Computed values

Within r2SCAN+U, tetragonal Fe2CsO4 in I-4, No. 82 is found to have a magnetization M of 0.14 μ_B/atom.
Within r2SCAN disordered spins, mean field, trigonal FeO2H2 in P-3m1, No. 164 (transition: Néel) is found to have a T_N^MFA (disordered-spin method) of 96 K.
Within DFT-PBE, tetragonal MoVO5 in P4/nmm, No. 129 is found to have a site magnetic moment (max.) of 0.49 μB, a magnetisation μ_0M of 0.00 T and a min(E_non-FM) − E_FM of -76 meV per magnetic atom. In the lab, MoVO5 (P4/n) shows an ordered moment of 0.41 μB (for V, 2 K, neutron powder diffraction).
rhombohedral Tl3SeF in R3c, No. 161 was studied in vdW-DF-cx, where its magnetization M equals 0.00 μ_B/atom.
orthorhombic Fe3O2Br5 in Imm2, No. 44 was studied in r2SCAN+U+rVV10, where its formation enthalpy equals -0.87 eV atom⁻¹.
LiCoF4 in P21/c was studied in r2SCAN+U, where its computed band-gap energy equals 2.78 eV.
Within DFT-r2SCAN, cubic Re2TaSc in Fm-3m, No. 225 is found to have a cell volume per atom of 16.4 Å3/atom.
TlMnCl3 in Pnma was studied in a study of an altermagnet's splitting in HSE06 (with r2SCAN+U+rVV10's k-mesh correction), where its average altermagnetic spin splitting (HSE06) equals 0.007 eV.
Within HSE06+D3, rhombohedral CuLiO2 in R-3m, No. 166 is found to have a computed band-gap energy of 2.55 eV.
Within DFT-r2SCAN, tetragonal SnLiTe2 in I41/amd, No. 141 is found to have a cell volume per atom of 27.8 Å3/atom.
orthorhombic ZrCs2As2 in Ibam, No. 72 was studied in r2SCAN+rVV10, where its cell volume per atom equals 39.6 Å3/atom.
trigonal CrMn3RbO8 in P-3m1, No. 164 was studied in DFT-HSE06, where its computed min. direct gap equals 2.93 eV.
Within DFT-PBE, hexagonal Os3W2Hf3 in P63/mcm, No. 193 is found to have a formation enthalpy of -0.26 eV atom⁻¹.
Within PBEsol+U+V (U and V by linear response), monoclinic Cu2CO3Br2 in C2, No. 5 (element: Cu) is found to have an energy gap at the PBEsol+U+V level of 1.20 eV.
trigonal TiLaAsO6 in P312, No. 149 was studied in DFT-HSE06, where its computed min. direct gap equals 4.47 eV.
Within r2SCAN+rVV10, orthorhombic MoCa2Cl6 in Pmm2, No. 25 is found to have a magnetization M of 0.00 μ_B/atom.
orthorhombic MnNa2O4 in Cmcm, No. 63 (bands: r2scan) was studied in constrained RPA (on r2SCAN's bands without spin), where its Hubbard parameter U of the frontier d bands in the constrained random-phase approximation equals 4.7 eV, its on-site exchange interaction J of the frontier d bands in the constrained random-phase approximation equals 0.34 eV, its cRPA U/W ratio of the frontier d bands equals 6.75 and its ratio (cost of electron transfer between two ions)/(orbital broadening by hopping) equals 7.55.
Within DFT-r2SCAN, tetragonal TcSrO3 is found to have a cell volume per atom of 12.4 Å3/atom.
Within r2SCAN+rVV10, tetragonal AlRbSi in P4/nmm, No. 129 is found to have a modulus of rigidity (G) of 17.3 GPa and an E-modulus of 42.1 GPa.
CdNi(CN)2 in Cm was studied in r2SCAN+rVV10, where its cell volume per atom equals 14.1 Å3/atom.
orthorhombic CrFeCs2S4 in Imm2, No. 44 was studied in DFT-r2SCAN, where its theoretical density equals 3.29 g/cm^3 and its crystal binding energy relative to isolated atoms equals 3.67 eV atom⁻¹.
Within DFT-r2SCAN, monoclinic Cr2Li5H12 in C2/m, No. 12 is found to have a magnetization M of 0.00 μ_B/atom.
tetragonal AlYO in P4/nmm, No. 129 was studied in DFT-PBE, where its formation enthalpy equals -2.00 eV atom⁻¹.
CuMn(OH)2F2 in Cc was studied in DFT-r2SCAN, where its theoretical density equals 4.23 g/cm^3, its energy relative to the most stable decomposition products equals 28 meV/atom and its crystal binding energy relative to isolated atoms equals 4.05 eV atom⁻¹.
Within DFT-r2SCAN, tetragonal CuU2P3S in P4/nmm, No. 129 is found to have a cell volume per atom of 18.4 Å3/atom.
Within DFT-r2SCAN, cubic AsP in P213, No. 198 is found to have a formation enthalpy of 0.09 eV atom⁻¹.
Within DFT-r2SCAN, half-Heusler IrTiSb in F-43m, No. 216 is found to have a formation enthalpy of -0.94 eV atom⁻¹.
monoclinic Ag2K2F9 in C2/m, No. 12 was studied in DFT-r2SCAN (remark: the magnetic order is undecided), where its site magnetic moment (max.) equals 0.77 μB, its magnetisation μ_0M equals 0.00 T and its min(E_non-FM) − E_FM equals 0.0 meV per magnetic atom.
hexagonal PdMgY in P-62m, No. 189 was studied in DFT-PBE, where its cell volume per atom equals 21.9 Å3/atom.
Within LAK, Li3AlP2 in I-42d is found to have a formation enthalpy of -0.83 eV atom⁻¹.
Within DFT-r2SCAN, tetragonal In5IrSm in P4/mmm, No. 123 is found to have a cell volume per atom of 23.2 Å3/atom.
tetragonal IrYGe2Si in I4mm, No. 107 (non-spin-polarized) was studied in DFT-r2SCAN, where its cell volume per atom equals 18.3 Å3/atom.